Simulation summary

PBE+D3(BJ) predicts that ordered AlSe0.875S0.125 (space group P3m1) has an average electron effective mass of 0.67 m0.
r²SCAN gives ordered Ba0.5Ca0.5SnO3 (space group P4/mmm) (in the BaPbSn2O6 lattice) an average electron effective mass of 0.21 m0.
PBE+D3(BJ) predicts that Mo2WS5Se (space group P3m1) has an average electron effective mass of 0.58 m0.
GFN1-xTB (tight binding) predicts that W2MoS4Se2 (space group P3m1) (under uniaxial strain of +2% in the [0001] direction) has an average electron effective mass of 0.84 m0.
TPSS gives NaBaTiBiO6 (space group F-43m) an average electron effective mass of 0.35 m0.
rVV10 predicts that gallium mononitride (space group P63/mmc) has an average electron effective mass of 0.17 m0. As measured, GaN (P63mc) has an electron mass of 0.22 m_e (300 K, experimental literature value).
GGA-PBE predicts that chalcopyrite lithium indium ditelluride (space group I-42d) has an average electron effective mass of 0.20 m0.
GGA-PBE predicts that a two-dimensional crystal of SrBi2O4 (isotropic in-plane strain of -0.75%) has an average electron effective mass of 0.81 m0.
GGA-PBEsol gives HfGeSi2O8 (space group Imm2) (biaxially strained by +1% in the (001) plane) an average electron effective mass of 0.36 m0.
TASK gives InGaAlP3 (space group P3m1) (biaxially strained by -2% in the (0001) plane) an average electron effective mass of 0.37 m0.
GGA-PBE predicts that γ-trisilicon tetranitride has an average electron effective mass of 0.39 m0. As measured, Si3N4 (amorphous) has an electron mass of 0.5 m_e (film, approximate value).
GLLB-SC predicts that titanium(IV) oxide (space group P3221) (uniaxially strained by +1.6% along [1-100], zero transverse strain) has an average electron effective mass of 1.42 m0. Measurements on unstrained TiO2 (anatase, I41/amd) find an electron mass of 1 m_e (single crystal).
GGA-PBE predicts that BaPbZr2O6 (space group Amm2) has an average electron effective mass of 0.62 m0.
GGA-PBE predicts that Li4AgF5 (space group I4/mmm) has an average electron effective mass of 0.89 m0.
AM05 gives LaYNb2O8 (space group I-4) (in the LaScNb2O8 lattice) an average electron effective mass of 2.62 m0.
GGA-PBE gives B1 rubidium bromide an average electron effective mass of 0.39 m0.